ZrTi2PtSi4 in Pm, No. 6 | PET-OMat-S (machine-learned potential) | formation energy -0.63 eV/atom
RuCo2Si6 in P-3m1, No. 164 | DFT (PBEsol) | formation energy -0.49 eV/atom
PbCaZr2O6 in Cmmm, No. 65 | DFT (PBE) | formation energy -2.83 eV/atom
Mn2AlP2 in Cmmm, No. 65 | MACE-MPA-0 (machine-learned potential) (remark: doubtful: it relaxed to a cell whose proportions differ from the given one's by over 8%) | formation energy -0.06 eV/atom
Pb3Hf2SnO9 in P3m1 | DFT (PBEsol) | formation energy -2.28 eV/atom
PbCaSb4O12 in P-31m, No. 162 | DFT (LDA) (remark: doubtful: it includes the strain energy of another functional's geometry) | formation energy -1.92 eV/atom
NbRh3 in Pm-3m, No. 221 | MACE-MPA-0 (machine-learned potential) | formation energy -0.52 eV/atom
Hf5Al2C3 in R-3m, No. 166 | SevenNet-l3i5 (machine-learned potential) | formation energy -0.79 eV/atom
ScIn3O6 in R3, No. 146 | DFT (LDA) (remark: doubtful: it includes the strain energy of another functional's geometry) | formation energy -2.29 eV/atom
HfNb4C2N3 in R-3m, No. 166 | DFT (PBE) | formation energy -0.94 eV/atom
Mg3CdF8 in C2/m, No. 12 | DFT (PBEsol) | formation energy -3.18 eV/atom
AuInSn in Amm2, No. 38 | DFT (LDA) (remark: doubtful: it includes the strain energy of another functional's geometry) | formation energy -0.22 eV/atom
Au5Ni3Sn8 in P-3m1 | PET-OMat-S (machine-learned potential) | formation energy -0.22 eV/atom
LaAlTa2S8 in Cm, No. 8 | PET-OMat-S (machine-learned potential) | formation energy -1.10 eV/atom
VAs3O9 in Cc, No. 9 | PBE+U | formation energy -1.78 eV/atom
ZrSe2 in Pca21, No. 29 | DFT (LDA) (remark: doubtful: it includes the strain energy of another functional's geometry) | formation energy -1.25 eV/atom
HfTi2TaSi4 in Pmmm, No. 47 | DFT (PBEsol) | formation energy -0.50 eV/atom
CaZn3O4 in Cm | DFT (PBEsol) | formation energy -1.80 eV/atom
Hf2SnO6 in Immm, No. 71 | DFT (r2SCAN) | formation energy -3.09 eV/atom
Cs2ZrBrI5 in I4mm, No. 107 | DFT (LDA) | formation energy -1.69 eV/atom
HfTiSi4 in Amm2, No. 38 | PET-OMat-S (machine-learned potential) | formation energy -0.55 eV/atom
BiCrO3 in Pnma, No. 62 | PBE+U | formation energy -1.99 eV/atom
beta-Si3N4 in P63/m, No. 176, relaxed from P63 | PBE+D3(BJ) (remark: doubtful: it includes the strain energy of another functional's geometry) | formation energy -1.32 eV/atom; vs expt.: formation enthalpy = -828 kJ/mol (powder, 298.15 K, fluorine combustion calorimetry)
Pt2Ni2GeSi3 in Pm, No. 6 | PET-OMat-S (machine-learned potential) | formation energy -0.52 eV/atom
GaAl5N6 in Pm, No. 6 | DFT (r2SCAN) (remark: doubtful: it includes the strain energy of another functional's geometry) | formation energy -1.42 eV/atom
Ba2LaCu2TlO7 in Pmm2, No. 25 | DFT (PBEsol) | formation energy -1.94 eV/atom
Al2GeO4F2 in Pnma | r²SCAN+rVV10 (remark: doubtful: it includes the strain energy of another functional's geometry) | formation energy -3.09 eV/atom
Ag2Cu7Sn2Bi in P3m1, No. 156 | SevenNet-l3i5 (machine-learned potential) (remark: doubtful: it relaxed to a cell whose proportions differ from the given one's by over 8%) | formation energy 0.11 eV/atom
CrMn2AsO7 in Cm | PBE+U | formation energy -1.94 eV/atom
Al5InN6 in P4/mmm | PET-OMAD-S (machine-learned potential) | formation energy -1.01 eV/atom
Mg2Sn2GeO8 in C2/m, No. 12 | MACE-MPA-0 (machine-learned potential) | formation energy -2.06 eV/atom
SrPbFe4O6 in Cmmm, No. 65 | DFT (PBE) | formation energy -1.24 eV/atom